Simulation summary

Formula  Space group  System  experimental value  Theory  Volume [Å³ per atom]
Mg3ZnGaTaO8  R3m  -  -  r2SCAN  10.8
pyrochlore In2Ge2O7  -  -  In2Ge2O7 (C2/m): volume = 12.54 Å³/atom (diffraction)  r2SCAN  10.5
orthorhombic Ca2Pt  Pnnm, No. 58  -  -  PBE  31.8
orthorhombic ZrFe2CP  Cmcm, No. 63  -  -  r2SCAN  12.1
monoclinic Ag2Au3S5  C2/m, No. 12  -  -  r2SCAN  22.6
orthorhombic Th3CN2  Immm, No. 71  -  -  PBE  18.0
hexagonal ThIr3B2  P6/mmm, No. 191  -  volume = 13.84 Å³/atom (diffraction)  PBE  14.1
tetragonal NaAlTe2  I-42d, No. 122  -  -  r2SCAN+rVV10  33.0
tetragonal Th3N2S2F2  I-4m2, No. 119  -  -  vdW-DF3-opt2  17.1
orthorhombic SrTh2Pt3  Cmcm, No. 63  -  -  PBE  25.6
ZrCuAl2  P4/mmm  -  -  r2SCAN  16.2
Ag2SiSe3  P1  -  -  r2SCAN+rVV10  22.6
cubic LaMgNi4  F-43m, No. 216  -  -  r2SCAN  14.7
trigonal Tb3Th3Al12H  P3m1, No. 156  without spin polarization  -  r2SCAN  20.9
trigonal TlHfTeSe  P3m1, No. 156  -  -  r2SCAN  30.6
tetragonal NpNBr  P4/nmm, No. 129  -  -  r2SCAN  21.4
tetragonal KPd5Pb3  P4/mmm, No. 123  -  -  r2SCAN  22.8
tetragonal URh2Zn2  I4/mmm, No. 139  -  -  r2SCAN  15.9
hexagonal CsZr2Te3  P-6m2, No. 187  -  -  PBEsol  29.0
orthorhombic K2ZnTe2  Ibam, No. 72  -  -  r2SCAN+rVV10  34.7
tetragonal SrIr2B2  I4/mmm, No. 139  -  SrIr2B2 (Fddd): volume = 15.19 Å³/atom (diffraction)  PBE  16.5
hexagonal CaYPd6  P6_3/mmc, No. 194  -  -  r2SCAN  17.2
ThRh  Cmcm  -  -  r2SCAN+rVV10  22.9
monoclinic Sr2Pd2In  C2/c, No. 15  -  volume = 25.54 Å³/atom (diffraction)  r2SCAN  25.7